Calculated properties

CsCl-type cobalt aluminide | AM05 | volume: 11.2 Å^3/atom
Ca2Pd2Ga intermetallic (Fdd2) | PET-OMat-S (machine-learned potential) | K_0: 58 GPa
strontium calcium oxide (SrCaO2) (R-3m), m/n superlattice, m = 1, n = 1 | AM05 | ΔE_f: -2.94 eV per atom
yttrium lutetium bismuth oxide (YLuBi2O8) (C2), m/n superlattice, m = 1, n = 1 | DFT-PBEsol | electron band mass: 0.28 mₑ
NbPt3 intermetallic (I4/mmm) | RPA@r²SCAN | ΔE_f: -0.71 eV per atom
InSn intermetallic (P4/nmm), m/n superlattice, m = 4, n = 4 | DFT (LDA) | mean density of states in a window of roughly ±0.4 eV centred on E_F: 0.519 states/eV per atom
scandium aluminum gallium nitride (Sc2AlGaN4) (Pm), m/n superlattice, m = 1, n = 1 | DFT-r2SCAN | energy at which optical absorption first reaches 10 per micrometre: 4.160 eV | 589 nm reflectivity: 18.39 % | n at 589 nm: 2.502 | k (589 nm): 0.000 | n at 193 nm: 2.394 | k (193 nm): 1.860
Ru2P2SeS (Pc), m/n superlattice, m = 2, n = 2 | DFT-PBEsol | ΔE_f: -0.60 eV per atom
Sr2SiGeO6 (P4/mmm), m/n superlattice, m = 1, n = 1 | rigid-ion Morse (force field) | polycrystalline shear modulus in the Voigt-Reuss-Hill approximation: 98.27 GPa | polycrystalline Young's modulus (Hill): 254.6 GPa | Poisson's ratio (Hill): 0.295 | longitudinal sound velocity v_l (polycrystalline): 7.705 km s⁻¹ | polycrystalline transverse sound velocity: 4.151 km s⁻¹ | Debye temperature (elastic): 623.6 K
RhPtAg intermetallic (P2/c), m/n superlattice, m = 2, n = 2 | DFT-PBEsol | K_0: 217 GPa
C15 NbCo2 (Fd-3m) | DFT-r2SCAN | volume: 12.4 Å^3/atom; vs experiment: volume 12.95 Å³/atom (diffraction)
CsCl-type HfRh | DFT-PBEsol | ΔE_f: -0.83 eV per atom; vs experiment: formation enthalpy -191.6 kJ/mol (experimental value quoted from Topor and Kleppa)
Cu2InGaO4 (R-3m), 2 + 2 superlattice | DFT-HSE06 | calculated density: 6.315 g cm⁻³ | mean nearest-neighbour distance: 1.908 angstrom | a: 3.143 angstrom | c: 69.25 angstrom | mean interatomic distance between indium and its 6 nearest neighbouring atoms: 2.139 angstrom | mean interatomic distance between gallium and its 6 nearest neighbouring atoms: 2.047 angstrom
cesium potassium silver fluoride (CsKAgF5) (Pmmm), m/n superlattice, m = 3, n = 3 | DFT-PBEsol | mean density of states in a window of roughly ±0.4 eV centred on E_F: 0.441 states/eV per atom
Y4Ru2Zn2BC (P4/mmm), m/n superlattice, m = 1, n = 1 | HISS | calculated energy gap: 0.00 eV
SrY2Se4 (P2/m) | DFT-r2SCAN | reciprocal of the direction-averaged inverse hole effective mass: 0.585 mₑ